tetragonal As5BGa2In2 [I-4m2], +1.5% uniaxial strain along [110]
functional: HSE06
calculated min. direct gap: 0.533 eV

orthorhombic GeHfO8Sn2 [Cmm2]
functional: LC-ωPBE
calculated min. direct gap: 9.348 eV

hexagonal Al5C3N [P63mc], -0.5% uniaxial strain along [11-20]
functional: HSE06
calculated min. direct gap: 2.538 eV

monoclinic AsCoO4 [C2/m], at 2 GPa
functional: B1WC
calculated min. direct gap: 3.707 eV

rhombohedral KScSe2 [R3m]
functional: HISS
calculated min. direct gap: 3.014 eV

monoclinic Br3LiSn [P21/m], +3.38% shear strain between [100] and [010]
functional: HSE06
calculated min. direct gap: 3.531 eV

rhombohedral ordered Cd0.75Zn0.25Se [R3m], on the lattice of Cd3ZnS4
functional: r²SCAN+SOC
calculated min. direct gap: 1.251 eV

InGa3P3As [R3m]
functional: r2SCAN
calculated min. direct gap: 0.768 eV

chalcopyrite magnesium germanium diarsenide, at 2 GPa
functional: GW (G0W0 from HSE06)
calculated min. direct gap: 1.967 eV

tetragonal Al3BN2P2 [P-4m2], +2.4% biaxial strain in the (001) plane, other dimensions held
functional: HISS
calculated min. direct gap: 1.753 eV
strain energy per atom: 16.78 meV/atom
mean in-plane stress (negative in compression): 8.431 GPa

YLu2F3Br6 [C2/m]
functional: r²SCAN-L
calculated min. direct gap: 4.074 eV

orthorhombic Cu2S3Si [Imm2]
functional: HSE06
calculated min. direct gap: 1.231 eV
isotropic shear modulus μ (Hill approximation): 36.19 GPa
Hill-averaged Young's modulus: 94.25 GPa
Hill-averaged Poisson ratio: 0.302
polycrystalline longitudinal elastic wave velocity vl: 5.716 km s⁻¹
shear sound speed (polycrystalline): 3.044 km s⁻¹
observed: Cu2S3Si (Cc): band gap = 2.56 eV (powder)